DFT results

Calculations on In16O19F5 (space group P1) with r2SCAN+rVV10 yield a ΔH_f of -1.9 eV/atom.
With HSE06, we obtain for Nb2Ti3Cu2O12 (space group P-1) a ΔH_f of -2.6 eV/atom.
Calculations on SnP (space group Pnnm) with r2SCAN+rVV10 yield a ΔH_f of 0.0 eV/atom.
Calculations on Sc2GeSb (space group Cmcm) with r2SCAN yield a ΔH_f of -0.9 eV/atom.
With r2SCAN, we obtain for TaAuCu2Te4 (space group P-42m) a ΔH_f of -0.3 eV/atom.
With r2SCAN, we obtain for MgB2 (space group I41/amd) a ΔH_f of 0.0 eV/atom. Experimentally, MgB2 (P6/mmm) has a formation enthalpy of -55.66 kJ/mol, or -0.1923 eV/atom (calorimetry).
With r2SCAN, we obtain for layered perovskite Sr2MoO4 (space group I4/mmm) a ΔH_f of -2.7 eV/atom.
Calculations on V3C8O6 (space group P-31m) with PBEsol yield a ΔH_f of -1.2 eV/atom.
Calculations on Fe3Al (space group Fm-3m) with r2SCAN yield a ΔH_f of -0.1 eV/atom. In experiments on it, the formation enthalpy is -78 kJ/mol (assessed experimental data).
With r2SCAN+rVV10, we obtain for Mg5Bi4Y15AsSe15 (space group R-3m) a ΔH_f of -1.6 eV/atom.
Calculations on BeFeGe (space group I4mm) with PBEsol yield a ΔH_f of -0.2 eV/atom.
Calculations on InMnNaF6 (space group P42nm) with r2SCAN+U yield a ΔH_f of -2.9 eV/atom.
With r2SCAN, we obtain for Al10NiMgTl2F36 (space group P-1) a ΔH_f of -3.6 eV/atom.
Calculations on Rh2Fe3 (space group I4/mmm) with r2SCAN yield a ΔH_f of -0.2 eV/atom.
Calculations on TiPtPb (space group F-43m) with r2SCAN yield a ΔH_f of -0.6 eV/atom.
With r2SCAN+U, we obtain for NiTcO3 (space group R-3) a ΔH_f of -1.5 eV/atom.
With r2SCAN, we obtain for Hf2CoCuSn2 (space group Pmn21) a ΔH_f of -0.3 eV/atom.
Calculations on TiLaO2N (space group Ima2) with r2SCAN yield a ΔH_f of -3.0 eV/atom.
With r2SCAN, we obtain for Al2Ca2GeO7 (space group P-421m) a ΔH_f of -3.0 eV/atom.
With r2SCAN, we obtain for HfMgLiB6 (space group P-6m2) a ΔH_f of -0.4 eV/atom.
With HSEsol, we obtain for ReY2BaN5 (space group I4/mcm) a ΔH_f of -1.1 eV/atom.
With r2SCAN+rVV10, we obtain for V5Na3O14 (space group P-1) a ΔH_f of -2.5 eV/atom.
With r2SCAN, we obtain for InCaB3O7 (space group Cmm2) a ΔH_f of -2.6 eV/atom.
With r2SCAN, we obtain for Ta2AgNaO6 (space group R3) a ΔH_f of -2.6 eV/atom.
With r2SCAN+rVV10, we obtain for Li6Nb2O7 (space group P-1) a ΔH_f of -2.5 eV/atom.
Calculations on Bi6PoTe2 (space group P-3m1) with r2SCAN+D4 yield a ΔH_f of -0.1 eV/atom.
Calculations on Zr3YKCs8Sb4As4 (space group C2) with r2SCAN yield a ΔH_f of -0.8 eV/atom.
With r2SCAN, we obtain for GaGeO3 (space group P-31m) a ΔH_f of -1.8 eV/atom.
With r2SCAN, we obtain for ordered Ta1.5Nb1.5VIr4Ge4 (space group Pm) a ΔH_f of -0.5 eV/atom.
With r2SCAN+rVV10, we obtain for BaPb4Se5 (space group I4/m) a ΔH_f of -1.0 eV/atom.
With optB86b-vdW, we obtain for Na2N (space group Immm) a ΔH_f of 0.0 eV/atom.
Calculations on Ga12Zn5O2N14 (space group Pm) with r2SCAN yield a ΔH_f of -0.6 eV/atom.